Calculated properties

Q: What does BEEF-vdW give for PbVO2 (R-3m)?
A: The total magnetic moment per atom is 0.45 Bohr magnetons per atom.

Task: estimate the r²SCAN+rVV10 result for Pt4FeMnTi2 (Cmmm).
Answer: total magnetic moment per atom 0.83 Bohr magnetons per atom

Task: estimate the PBEsol result for ZnFeRuTa (F-43m).
Answer: total magnetic moment per atom 0.17 Bohr magnetons per atom

Q: What does r²SCAN give for Al3Fe2Mn (P4/mmm) (remark: doubtful: it relaxed to a cell whose proportions differ from the given one's by over 8%)?
A: The total magnetic moment per atom is 1.25 Bohr magnetons per atom.

In experiments on unstrained Pt3Cr (Cu3Au type, Pm-3m), the saturation moment per atom is 0.545 μB (0 K, ordered state).
Q: What does PBEsol give for Cu3Au-type Pt3Cr (under biaxial strain of +0.75% in the (110) plane)?
A: The total magnetic moment per atom is 0.66 Bohr magnetons per atom.

Task: estimate the r²SCAN result for VRh (Pm-3m) (on the lattice of VCo).
Answer: total magnetic moment per atom 0.87 Bohr magnetons per atom

Q: What does WC+SOC give for InFe (Pm-3m)?
A: The total magnetic moment per atom is 1.06 Bohr magnetons per atom.

Task: estimate the r²SCAN result for PtIrPr (Imma) (-3% uniaxial deformation along [100]).
Answer: total magnetic moment per atom 0.75 Bohr magnetons per atom

Task: estimate the WC result for RhCo3Pt2 (P2/m).
Answer: total magnetic moment per atom 1.10 Bohr magnetons per atom

Q: What does r²SCAN give for VZn3 (P63/mmc)?
A: The total magnetic moment per atom is 0.30 Bohr magnetons per atom.

Task: estimate the PBEsol result for CeAu2Si2 (I4/mmm).
Answer: total magnetic moment per atom 0.12 Bohr magnetons per atom

Task: estimate the MS0 result for MgCdMn4Te6 (P3m1) (remark: not the ground state).
Answer: total magnetic moment per atom 1.67 Bohr magnetons per atom

Task: estimate the optB88-vdW result for Co4Ti3Mn (Im-3m).
Answer: total magnetic moment per atom 0.76 Bohr magnetons per atom

Task: estimate the SOGGA11 result for Pt3Mn6WMo2 (C2/m).
Answer: total magnetic moment per atom 0.39 Bohr magnetons per atom

Task: estimate the HSEsol result for Ni2Pt7 (P-31m) (pressure: 2.5 GPa).
Answer: total magnetic moment per atom 0.48 Bohr magnetons per atom

Q: What does HSE06 give for VInCaF6 (P312) (-1.5% uniaxial deformation along [0001])?
A: The total magnetic moment per atom is 0.22 Bohr magnetons per atom.

Task: estimate the LDA result for Zr2CrFe3 (R-3m) (remark: not the ground state).
Answer: total magnetic moment per atom 0.57 Bohr magnetons per atom

When SnFe3 (P63/mmc) is measured, the saturation moment per atom is 1.7 μB (single crystal, 2 K, SQUID magnetometry).
Task: estimate the HSE06 result for D019 SnFe3 (P6_3/mmc).
Answer: total magnetic moment per atom 2.18 Bohr magnetons per atom

Task: estimate the WC result for copper metavanadate (P-1) (-0.5% uniaxial deformation along [001]).
Answer: total magnetic moment per atom 0.11 Bohr magnetons per atom

Q: What does HSE06 give for Co3PtN (Pm-3m) (+2% biaxial strain in the (001) plane)?
A: The total magnetic moment per atom is 1.24 Bohr magnetons per atom.

Task: estimate the r²SCAN+rVV10 result for WVSe3Te (P3m1) (constrained to the TaWSe3Te lattice).
Answer: total magnetic moment per atom 0.17 Bohr magnetons per atom

Q: What does AM05 give for Co4W3Nb2 (P-3m1)?
A: The total magnetic moment per atom is 0.79 Bohr magnetons per atom.

Q: What does PBEsol+SOC give for Co4GaAlSn2 (Pmmm)?
A: The total magnetic moment per atom is 0.31 Bohr magnetons per atom.

Task: estimate the HSE06 result for NiCu2W (P4/mmm) (constrained to the WRu2Ni lattice).
Answer: total magnetic moment per atom 0.82 Bohr magnetons per atom

Q: What does r²SCAN give for Pd2Co3Fe (P2/m)?
A: The total magnetic moment per atom is 1.58 Bohr magnetons per atom.

Q: What does PBEsol+SOC give for Mn2FeGe (P4/mmm)?
A: The total magnetic moment per atom is 1.45 Bohr magnetons per atom.

Task: estimate the MS-PBEl result for Co4MoTa (F-43m) (constrained to the HfMoCo4 lattice).
Answer: total magnetic moment per atom 1.05 Bohr magnetons per atom

Q: What does PBEsol give for Cu2NiRh (Pmm2)?
A: The total magnetic moment per atom is 0.19 Bohr magnetons per atom.

Q: What does GAM give for Mn3Co4Zn (R-3m)?
A: The total magnetic moment per atom is 1.99 Bohr magnetons per atom.

Task: estimate the MS-PBEl result for ZrMn2As2 (I4/mmm).
Answer: total magnetic moment per atom 1.16 Bohr magnetons per atom

Q: What does r²SCAN give for FeRh2In (P4/mmm)?
A: The total magnetic moment per atom is 1.18 Bohr magnetons per atom.

Task: estimate the PBEsol+SOC result for GaCoMg (I4mm).
Answer: total magnetic moment per atom 0.15 Bohr magnetons per atom